When VAl3 (I4/mmm) is measured, a = 3.78, c = 8.321 Å (diffraction). When D022 VAl3 is calculated with DFT-r2SCAN, the cell parameter a is 3.744 Å, the lattice parameter c is 8.240 Å, the mass density is 3.792 g/cm^3, the ⟨dNN⟩ is 2.647 Å, the shortest Al–neighbor distance in the first coordination shell is 2.647 Å and the distance from Al to its farthest first-shell neighbor is 2.784 Å.
When KI (Fm-3m) is measured, a = 7.066 Å and the density is 3.1279 g/cm³ (NaCl structure, 295 K). We ran DFT-PBEsol on B1 KI and found that its cell parameter a is 7.015 Å, its mass density is 3.194 g/cm^3, its ⟨dNN⟩ is 3.508 Å and its mean I–neighbor distance (6 nearest neighbors) is 3.508 Å.
Experimentally, unstrained NaPN2 (I-42d) has a = 4.972, c = 6.976 Å (quoted from Landskron et al.). We ran DFT-PBEsol on chalcopyrite NaPN2 (+1.5% biaxial strain parallel to (001)) and found that its cell parameter a is 5.049 Å, its lattice parameter c is 6.895 Å, its mass density is 3.098 g/cm^3, its ⟨dNN⟩ is 1.848 Å, its shortest P–neighbor distance in the first coordination shell is 1.652 Å and its distance from P to its farthest first-shell neighbor is 1.652 Å.
As measured, LiRuGa2 (Fm-3m) has a = 6.077 Å (diffraction). When LiRuGa2 [Fm-3m] is calculated with DFT-PBEsol, the cell parameter a is 5.983 Å, the mass density is 7.676 g/cm^3 and the ⟨dNN⟩ is 2.591 Å.
As measured, CaSe (Fm-3m) at ambient pressure has a density of 3.8 g/cm³. As measured, CaSe (rocksalt, Fm-3m) at ambient pressure has a = 5.91 Å. When rock-salt CaSe [Fm-3m] (at 2 GPa) is calculated with DFT-PBEsol, the cell parameter a is 5.798 Å, the mass density is 4.056 g/cm^3, the ⟨dNN⟩ is 2.899 Å, the shortest Se–neighbor distance in the first coordination shell is 2.899 Å, the distance from Se to its farthest first-shell neighbor is 2.899 Å and the relative volume change is -3.488 %.
We ran DFT-PBEsol on InAlP2 [P3m1] and found that its cell parameter a is 3.999 Å, its lattice parameter c is 6.586 Å, its mass density is 3.710 g/cm^3 and its ⟨dNN⟩ is 2.412 Å.
We ran DFT-PBEsol on CuAl3 [I4/mmm] and found that its cell parameter a is 3.894 Å, its lattice parameter c is 7.788 Å, its mass density is 4.063 g/cm^3 and its ⟨dNN⟩ is 2.754 Å.
In experiments on AuIn2 (Fm-3m), a = 6.52 Å (fluorite, 298 K) and the density is 10.3 g/cm³. When AuIn2 [Fm-3m] is calculated with DFT-PBEsol, the cell parameter a is 6.545 Å, the mass density is 10.11 g/cm^3 and the ⟨dNN⟩ is 2.834 Å.
In the lab, NaInSe2 (R-3m) at ambient pressure shows a = 3.972, c = 20.89 Å (powder, X-ray diffraction). We ran DFT-PBEsol on NaInSe2 [R-3m] (4 GPa) and found that its cell parameter a is 3.889 Å, its lattice parameter c is 20.11 Å, its mass density is 5.592 g/cm^3, its ⟨dNN⟩ is 2.762 Å, its shortest Na–neighbor distance in the first coordination shell is 2.888 Å and its distance from Na to its farthest first-shell neighbor is 2.888 Å.
Measurements on CsAuI3 (I4/mmm) find a = 8.285, c = 12.085 Å (tetragonal distorted perovskite, single crystal, 298 K, single-crystal X-ray diffraction). When tetragonal CsAuI3 perovskite [I4/mmm] is calculated with DFT-PBEsol, the cell parameter a is 8.146 Å, the lattice parameter c is 11.92 Å, the mass density is 5.966 g/cm^3 and the ⟨dNN⟩ is 2.941 Å.
When RbH (Fm-3m) is measured, a = 6.04 Å (NaCl type (B1)) and the density is 2.6 g/cm³ (rock salt, direct determination). We ran DFT-PBEsol on rock-salt RbH [Fm-3m] and found that its cell parameter a is 5.927 Å, its mass density is 2.759 g/cm^3, its ⟨dNN⟩ is 2.964 Å and its mean Rb–neighbor distance (6 nearest neighbors) is 2.964 Å.
Experimentally, unstrained SnS2 (CdI2 type, P-3m1) has a = 3.649, c = 5.902 Å (single crystal, X-ray diffraction). Experimentally, unstrained SnS2 (hexagonal, P-3m1) has a density of 4.51 g/cm³. We ran PBE+D3(BJ) on 2H-SnS2 (uniaxial strain ∥ [1-100]: -2.25%) and found that its cell parameter a is 3.612 Å, its lattice parameter c is 5.836 Å, its mass density is 4.541 g/cm^3, its ⟨dNN⟩ is 2.555 Å, its shortest Sn–neighbor distance in the first coordination shell is 2.555 Å and its distance from Sn to its farthest first-shell neighbor is 2.585 Å.
When AlBP2 [P-4m2] is calculated with DFT-PBEsol, the cell parameter a is 3.468 Å, the lattice parameter c is 5.214 Å, the mass density is 2.641 g/cm^3, the ⟨dNN⟩ is 2.109 Å, the shortest Al–neighbor distance in the first coordination shell is 2.312 Å and the distance from Al to its farthest first-shell neighbor is 2.312 Å.
Experimentally, TiOs (Pm-3m) has a = 3.077 Å (B2). When B2 TiOs [Pm-3m] is calculated with DFT-PBEsol, the cell parameter a is 3.061 Å, the mass density is 13.79 g/cm^3, the ⟨dNN⟩ is 2.651 Å and the mean Os–neighbor distance (8 nearest neighbors) is 2.651 Å.
Experiment gives LuH2 (cubic fluorite-type, Fm-3m) at ambient pressure a = 5.033 Å (powder). Experiment gives LuH2 (fluorite, Fm-3m) at ambient pressure a density of 9.22 g/cm³. We ran DFT-PBEsol on fluorite-type LuH2 (8 GPa) and found that its cell parameter a is 4.842 Å, its mass density is 10.36 g/cm^3, its ⟨dNN⟩ is 2.097 Å, its shortest Lu–neighbor distance in the first coordination shell is 2.097 Å, its distance from Lu to its farthest first-shell neighbor is 2.097 Å and its relative volume change is -6.859 %.
Measurements on Ta2Si (I4/mcm) find a = 6.157, c = 5.039 Å (Al2Cu type, tetragonal) and a density of 13.54 g/cm³ (X-ray). When Ta2Si [I4/mcm] is calculated with DFT-PBEsol, the cell parameter a is 6.139 Å, the lattice parameter c is 5.037 Å, the mass density is 13.65 g/cm^3 and the ⟨dNN⟩ is 2.586 Å.